Formula & Space group & Case & Theory & V/N [A^3/atom] & measured \\
\hline
inverse spinel MgGa₂O₄ & Imma & -1.6% uniaxial strain along [010] & GFN1-xTB (tight binding) & 11 & - \\
hexagonal close-packed Tl & - & - & LDA & 28 & volume 28.04 Å³/atom (5 K, diffraction) \\